Calculated properties

In experiments on Bi2Se3 (R-3m), the band gap is 0.29 eV. dibismuth triselenide (Pnma) was studied in HSE06+D3, where its theoretical band-gap energy equals 1.49 eV.
Within r2SCAN meta-GGA, FeV2S6 (C2/m) is found to have a mass density of 3.49 g cm⁻³, an energy relative to competing phases of 97 meV/atom, an energy of cohesion of 4.30 eV/atom and a Fermi-level density of states of 0.10 per eV per atom.
Within DFT (PBEsol), LiH6AsO6 (P3) is found to have an E_f of -1.27 eV/atom.
Within r2SCAN meta-GGA, ScCuC (Pnma) is found to have a G of 104 GPa and a Young modulus of 259 GPa.
Within r2SCAN with independent particles and HSE06's gap, at 200 nm, LiMg2AlF8 (P312) (gap: HSE06, wavelength: 200, thickness: 500) is found to have a sub-direct-gap refractive index n(200 nm) of 1.42 and an optical birefringence at λ = 200 nm (provided ħω is below the direct bandgap) of 0.010.
Within DFT (PBE), EuMgZn (Pnma) is found to have a cell volume per atom of 25.7 Å³/atom.
Cs2Cu4ClF11 (C2) was studied in r2SCAN meta-GGA, where its cell volume per atom equals 15.6 Å³/atom.
Within DFT (PBE), NaAg3O2 (Ibam) is found to have a theoretical direct band gap of 0.69 eV.
In experiments on PtSi (Pnma), the formation enthalpy is -120 kJ/mol (298.15 K). Within the RPA on formation and cohesion (on PBEsol's orbitals), MnP-type platinum monosilicide is found to have a RPA formation energy of -0.64 eV/atom.
Sr2BN2Cl (Pnma) was studied in G0W0@r2SCAN, where its theoretical Eg,dir − Eg (G0W0, no excitonic effects) equals 0.18 eV.
Experimentally, CsHgCl3 (P21/c) has a volume of 31.11 Å³/atom (diffraction). Within DFT (PBE), CsHgCl3 (P3221) is found to have a cell volume per atom of 35.5 Å³/atom.
Within a learned potential, at 300 K with vibrations, on a structure that the potential relaxed and DFT didn't, Ba2BiI (R-3m) is found to have a volume at room temperature from a machine-learned potential including vibrational effects of 45.83 Å³/atom.
Within DFT (PBE), Ce2ReIr3 (P63/mmc) is found to have a magnetic moment per atom of 0.00 μB/atom.
Within r2SCAN+rVV10, Ba5SnBr6 (C2/m) is found to have a first-stage gravimetric bromine release capacity of 37.3 %.
Within r2SCAN+D4, Li4BiSe2Br3 (R-3m) is found to have a magnetic moment per atom of 0.00 μB/atom.
La2ZrO5 (C2/m) was studied in DFT (PBE), where its mass density equals 5.61 g cm⁻³, its energy relative to competing phases equals 19 meV/atom and its energy of cohesion equals 7.24 eV/atom.